{"compound": "W5V4", "space_group": "I4/mmm, #139", "method": "DFT-r2SCAN", "volume [Å³ per atom]": 14.7}
{"compound": "NiCo3Ge3Si", "space_group": "R3", "method": "optPBE-vdW", "density of states N(E) averaged over approximately E_F ± 0.2 eV [states/eV per atom]": 0.432}
{"compound": "2H-tin(IV) sulfide", "space_group": "P-3m1, #164", "system": "+3.6% shear deformation between [1-100] and [11-20]", "method": "rev-vdW-DF2", "computed bandgap [eV]": 1.00, "measured": "unstrained SnS2 (CdI2 type, berndtite, P-3m1): band gap = 2.2 eV"}
{"compound": "Ag3AuCd2O8", "space_group": "P-1", "system": "-3.6% biaxial strain in the (010) plane", "method": "DFT-r2SCAN", "remark": "doubtful", "directional harmonic mean hole mass ⟨1/m_h*⟩⁻¹ [m0]": 2.596}
{"compound": "Mo3Ta2C2N3", "space_group": "P3m1, #156", "method": "MACE-MPA-0 (machine-learned potential)", "Hill shear modulus [GPa]": 105.6, "isotropic Young's modulus in the Voigt–Reuss–Hill (VRH) scheme [GPa]": 287.5, "c11 [GPa]": 521.3, "c12 [GPa]": 249.8, "c13 [GPa]": 233.8, "c33 [GPa]": 637.5}
{"compound": "MoTaSnS6", "space_group": "P3m1, #156", "method": "DFT (LDA)", "remark": "doubtful: it includes the strain energy of another functional's geometry", "formation enthalpy [eV/atom]": -0.77}
{"compound": "CrGeF4", "space_group": "C2/c, #15", "system": "P = 3 GPa", "method": "DFT-PBEsol", "magnetization M [μB/atom]": 0.67}
{"compound": "ordered Ge1.5Si0.5C", "space_group": "Cm, #8", "method": "r2SCAN-L", "remark": "doubtful: it includes the strain energy of another functional's geometry", "formation enthalpy [eV/atom]": 0.43}
{"compound": "Ni4Rh", "space_group": "I4/mmm, #139", "method": "DFT (LDA)", "formation enthalpy [eV/atom]": 0.06}
{"compound": "Ga2GeO5", "space_group": "Cmcm, #63", "method": "WC", "computed minimum direct energy gap [eV]": 2.764}
{"compound": "Sr2CaNAs", "space_group": "P4/mmm", "method": "B1WC", "volume [Å³ per atom]": 24.1}
{"compound": "CuAu2Sb", "space_group": "P4/mmm, #123", "method": "DFT (LDA)", "density of states N(E) averaged over approximately E_F ± 0.2 eV [states/eV per atom]": 0.340, "⟨v_F⟩ [10⁵ m/s]": 7.801}
{"compound": "Ga2ZnBa", "space_group": "Cmcm, #63", "method": "DFT-PBEsol", "volume [Å³ per atom]": 22.4}
{"compound": "C6H4ClNO", "space_group": "P21", "system": "at 0.5 GPa", "method": "mTASK", "remark": "doubtful", "directional harmonic mean hole mass ⟨1/m_h*⟩⁻¹ [m0]": 7.536}
{"compound": "ε-indium(II) selenide", "space_group": "P-6m2, #187", "method": "PET-MAD-S 1.6+D3(BJ) (machine-learned potential)", "bulk modulus B [GPa]": 29, "measured": "InSe (3-layer polytype, R3m): bulk modulus = 24 GPa (single crystal, single-crystal X-ray diffraction under pressure)"}
{"compound": "VMo2TaSe8", "space_group": "P3m1", "system": "-1.5% uniaxial strain along [11-20]", "method": "DFT-HSE06", "magnetization M [μB/atom]": 0.13}
{"compound": "AgCo4Pd", "space_group": "F-43m, #216", "method": "DFT-r2SCAN", "computed bandgap [eV]": 0.00}
{"compound": "ordered ZrS1.25Te0.75", "space_group": "Pm, #6", "method": "vdW-DF-C09", "remark": "doubtful: it includes the strain energy of another functional's geometry", "formation enthalpy [eV/atom]": -1.46}
{"compound": "monoclinic tetrathiafulvalene (C6H4S4)", "system": "P = 0.5 GPa", "method": "r2SCAN+rVV10", "remark": "doubtful", "average electron effective mass [m0]": 1.24}
{"compound": "C6H10Te6", "space_group": "C2, #5", "system": "P = 6 GPa", "method": "r2SCAN+D3(BJ)", "a [Å]": 16.08, "lattice constant b [Å]": 5.062, "c-axis lattice parameter [Å]": 7.412, "ρ_calc [g/cm³]": 4.957, "mean nearest-neighbor separation [Å]": 1.411}
{"compound": "rhombohedral potassium niobium oxide", "system": "-4.5% isotropic strain within the (11-20) plane", "method": "DFT-PBEsol", "average electron effective mass [m0]": 0.43}
{"compound": "MnAuNiAl", "space_group": "Pmmm", "method": "DFT-r2SCAN", "remark": "not the ground state; doubtful: it relaxed to a cell whose proportions differ from the given one's by over 8%", "volume [Å³ per atom]": 14.1}
{"compound": "V2LiNaS4", "space_group": "P-3m1, #164", "method": "DFT-PBEsol", "bulk modulus B [GPa]": 85}
{"compound": "ZrHfAsP", "space_group": "P-6m2, #187", "method": "DFT (LDA)", "density of states N(E) averaged over approximately E_F ± 0.2 eV [states/eV per atom]": 0.241}